We ran rVV10 on Hf2Br5Cl in Amm2 and found that its calculated band gap is 0.00 eV.
Experiment gives Cu2HgSnS4 (I-42m) at ambient pressure an optical gap of 0.9 eV (at an unstated temperature). When Cu2HgSnS4 in I-42m (at 8 GPa) is calculated with WC, the calculated band gap is 0.00 eV.
When hexagonal CoPdSi in #194 is calculated with revTPSS (remark: doubtful: it includes the strain energy of another functional's geometry), the enthalpy of formation is -0.48 eV per atom.
We ran DFT-PBEsol on monoclinic CdSnAs2 in #8 (remark: doubtful: it relaxed to a cell whose proportions differ from the given one's by over 8%) and found that its average DOS within approximately ±0.2 eV of the Fermi level is 0.186 states/eV per atom and its mean magnitude of the group velocity on the Fermi surface is 3.809 10⁵ m/s.
When ZnAsP in C2 (on the lattice of HgAsP) is calculated with DFT-HSE06 (remark: doubtful), the average DOS within approximately ±0.2 eV of the Fermi level is 0.248 states/eV per atom.
When rhombohedral TlGaF6 in #148 is calculated with WC (remark: doubtful), the hole effective mass (harmonic mean over directions) is 2.755 m₀.
We ran DFT-PBEsol on tetragonal Ti4WCu3 in #123 (-3% biaxial strain parallel to (100)) and found that its calculated band gap is 0.00 eV.
We ran DFT-r2SCAN on orthorhombic NbW3C4 in #42 and found that its unit-cell edge length a is 5.699 angstrom, its unit cell dimension b is 5.890 angstrom, its cell parameter along the c axis is 10.18 angstrom, its crystal density is 13.46 g/cm3 and its mean nearest-neighbour distance is 2.188 angstrom.
We ran DFT-HSE06 on Cu2CrSiSe4 in I-42m and found that its magnetization M is 0.50 μ_B/atom.
When tetragonal MnFe2PtNi4 in #123 is calculated with DFT-PBEsol, the bulk modulus B is 201 GPa.
Experiment gives FeGaO3 (Pc2_1n, Pna21) an ordered moment of 4.5 μB (for Fe, Fe2 site). When FeGaO3 in P63/mmc (spins up-down-up-down) is calculated with DFT-HSE06, the maximum site-projected spin moment is 4.257 μ_B and the ΔE vs. the FM-start solution is -0.297 meV per Fe atom.
We ran GFN1-xTB (tight binding) on orthorhombic SiGe10C3 in #44 and found that its average DOS within approximately ±0.4 eV of the Fermi level is 0.190 states/eV per atom.
When cubic Ru13Sn3 in #221 is calculated with DFT (LDA), the magnetization M is 0.30 μ_B/atom.
When In3AlGa2P3Sb3 in P31m (P31m order with 33% unlike pairs) is calculated with HSEsol (remark: doubtful: it includes the strain energy of another functional's geometry), the energy relative to the P31m ordering with 67% unlike pairs is 0.344 meV per atom.
When tetragonal Ba2GaNbO6 in #123 is calculated with MACE-MPA-0 (machine-learned potential), the C44 is 87.11 GPa, the ν_VRH is 0.253, the longitudinal sound velocity vl (polycrystalline) is 6.166 km/s, the polycrystalline transverse sound velocity is 3.545 km/s and the elastic Debye temperature θD is 487.8 K.
We ran MACE-MPA-0 (machine-learned potential) on orthorhombic Cu2CoI4 in #42 (+2.25% biaxial strain parallel to (001)) and found that its volume is 32.4 Å³ per atom.
When rhombohedral Ga3Al2P4Sb in #160 is calculated with DFT-PBEsol (remark: without LO-TO splitting), the highest Γ-point phonon frequency is 436 cm⁻¹.
When trigonal ZrNbGaC in #164 (P3m1 atomic arrangement with 0% mixed pairs) is calculated with r2SCAN+rVV10, the average DOS within approximately ±0.4 eV of the Fermi level is 0.348 states/eV per atom and the energy relative to the P-6m2 ordering with 33% unlike pairs is 18.30 meV per atom.
We ran PET-OMat-S (machine-learned potential) on monoclinic Ti2NbTe4 in #12 (+2.25% biaxial strain parallel to (001), zero out-of-plane strain) and found that its strain-induced change in total energy is 9.263 meV per atom and its direction-averaged in-plane stress σip (positive for tension) is 2.485 GPa.
When orthorhombic Mo2CAs in #25 is calculated with DFT-r2SCAN, the volume is 13.3 Å³ per atom.
When rhombohedral Sr3V2O8 in #166 (-1.5% [1-100] uniaxial strain) is calculated with DFT-PBEsol (remark: doubtful), the me* is 1.98 m₀.
When CsGeSbI6 in P312 is calculated with DFT-HSE06, the volume is 51.0 Å³ per atom.
When Cd6Co in R-3 is calculated with DFT-PBEsol (remark: doubtful), the spin polarisation of the electronic states near the Fermi level is -51.05 %.
We ran optB88-vdW on bcc Sr (+1.5% biaxial strain parallel to (111)) and found that its average DOS within approximately ±0.2 eV of the Fermi level is 1.106 states/eV per atom, its mean magnitude of the group velocity on the Fermi surface is 2.908 10⁵ m/s, its strain-induced change in total energy is 2.381 meV per atom and its direction-averaged in-plane stress σip (positive for tension) is 0.477 GPa.